Calculated properties

Compound, Symmetry, Case, Theory, Remark, Result, measured
Bi2O2Te, I4/mmm, -, MN12-L, -, D(E) averaged from about 0.2 eV below to about 0.2 eV above EF 0.038 states/eV per atom, -
ScAuIn5, P4/mmm, -, DFT-PBEsol, -, C33 84.57 GPa; C44 6.11 GPa; Poisson's ratio (Voigt–Reuss–Hill average) 0.426; polycrystalline longitudinal sound velocity 3.115 km s⁻¹; transverse acoustic velocity vT in polycrystalline form 1.117 km s⁻¹; Debye temperature from elastic wave velocities 133.1 K, -
CsMg₄PAs₂, P4/mmm, at 1.5 gigapascals, HISS, -, calculated Eg^dir 2.100 eV, -
CsErS2, R-3m, -, DFT (r2SCAN), -, min. optical phonon freq. at Γ (imag. as negative) 55.62 1/cm, -
HfS₂, P2₁/c, -, DFT (r2SCAN), -, ρ 6.641 g cm⁻³; mean distance to the closest neighbouring atom 2.536 angstrom; lattice constant a 6.101 angstrom; lattice constant b 6.361 angstrom; unit-cell edge length c 6.337 angstrom; conventional unit-cell parameter β 99.36 degrees, HfS2 (P-3m1): density 6.03 g/cm³
HfTiAu₂, P4mm, at 5 gigapascals, DFT (r2SCAN), without LO-TO splitting, highest Γ-point phonon frequency 266 1/cm, -
MgNiP, P4/nmm, -, DFT (r2SCAN), -, room-temperature resistivity 26.7 uOhm cm, -
CsK₄CuO₂S, P4/mmm, in the RbK₄CuO₂S lattice, hybrid DFT (HSE06), -, calculated Eg^dir 2.799 eV, -
Ru₃Ir, P6₃/mmc, -, DFT (LDA), -, D(E) averaged from about 0.2 eV below to about 0.2 eV above EF 0.827 states/eV per atom, -
Sc₂HfGaC, P4/mmm, -, DFT-PBEsol, -, min. optical phonon freq. at Γ (imag. as negative) 118.7 1/cm, -
L12 FePt₃, Pm3̄m, "biaxial ε∥ = +0.8%, (001) plane", r2SCAN+rVV10, not the ground state, net spin moment 1.18 μB per atom, "unstrained FePt3 (disordered, Fm-3m): saturation moment per atom 1 μB (disordered by plastic deformation, 24.9 at.% Fe)"
V₃W₅, Im3̄m, -, hybrid DFT (HSE06), -, compression modulus 288 GPa, -
K2AlH5, P4/mmm, -, PET-OMAD-S (machine-learned potential), -, C44 16.44 GPa; Poisson's ratio (Voigt–Reuss–Hill average) 0.190; polycrystalline longitudinal sound velocity 5.097 km s⁻¹; transverse acoustic velocity vT in polycrystalline form 3.153 km s⁻¹; Debye temperature from elastic wave velocities 418.9 K, -
Mg₂Hf₂AsP₃, Pm, -, DFT (r2SCAN), without LO-TO splitting, highest Γ-point phonon frequency 332 1/cm, -
CuAl₂Se₃I, Cm, -, DFT (r2SCAN), -, static k value 7.7, -
Au₂Ga₂S₃Se, C2, -, DFT (LDA), -, enthalpy of formation -0.41 eV/atom, -
In₄GaP₃As₂, Imm2, -, PET-OMat-S (machine-learned potential), -, enthalpy of formation -0.24 eV/atom, -
LuHfTaO₆, P4₂nm, -, DFT (r2SCAN), -, min. optical phonon freq. at Γ (imag. as negative) 66.90 1/cm; average high-frequency dielectric constant 4.497; polarization-averaged long-wavelength refractive index 2.120; ne − no 0.102, -
pyrochlore-type Sc₂Si₂O₇, -, at 2 gigapascals, hybrid DFT (HSE06), -, V/N 9.0 A^3/atom, Sc2Si2O7 (C2/m) at ambient pressure: volume 11.47 Å³/atom (diffraction)
GaNbO₄, I4̄, uniaxial strain ε = +1% along [110], hybrid DFT (HSE06), -, calculated Eg^dir 6.557 eV, -
MgGa₂S₃Se, P1, -, r2SCAN+rVV10, -, enthalpy of formation -1.08 eV/atom, -
Ba₂ZrTaO₆, P4/mmm, -, DFT-PBEsol, -, room-temperature resistivity 18.0 uOhm cm, -
CuGe₂Sb₃, Cm, -, PET-OMat-S (machine-learned potential), -, V/N 28.8 A^3/atom, -
VFeCoSi, F-43m, on the lattice of VFeCoGa, DFT (LDA), -, net spin moment 0.47 μB per atom, "VFeCoSi (alloy, Fm-3m): saturation moment per atom 0.525 μB (film, 10 K, saturation magnetisation)"
InBPSb, R3m, -, DFT (r2SCAN), -, D(E) averaged from about 0.2 eV below to about 0.2 eV above EF 0.211 states/eV per atom, -
Sc₂Se, I4/mmm, -, PET-OMAD-S (machine-learned potential), -, min. optical phonon freq. at Γ (imag. as negative) 109.4 1/cm, -
La₃AlO, Pm3̄m, -, hybrid DFT (HSE06), -, enthalpy of formation -1.41 eV/atom, -
Y2ZnIn, Fm-3m, +1.5% biaxial strain in the (110) plane, r2SCAN+SOC, -, "D(E) averaged from about 0.2 eV below to about 0.2 eV above EF 0.651 states/eV per atom; average Fermi velocity 3.760 10⁵ m/s; ΔE vs. the undeformed cell 4.559 meV per atom; average in-plane normal stress (+ tensile, − compressive) 1.934 GPa", -
SrSc₂TiO₆, P3̄m1, -, PET-OMat-S (machine-learned potential), -, arithmetic mean of the Voigt and Reuss shear moduli 40.35 GPa; VRH Young's modulus 110.0 GPa; C11 170.9 GPa; C12 100.7 GPa; C13 115.4 GPa; C33 220.1 GPa, -
NiSb2, Pnnm, -, DFT (LDA), -, V/N 20.2 A^3/atom, volume 19.00 Å³/atom (diffraction)
LuScCu₂O₂Te₂, P4mm, -, hybrid DFT (HSE06), -, calculated bandgap 1.25 eV, -
BaPtSeO6, P312, -, PET-OMat-S (machine-learned potential), -, C44 35.16 GPa; Poisson's ratio (Voigt–Reuss–Hill average) 0.315; polycrystalline longitudinal sound velocity 4.937 km s⁻¹; transverse acoustic velocity vT in polycrystalline form 2.567 km s⁻¹; Debye temperature from elastic wave velocities 346.9 K, -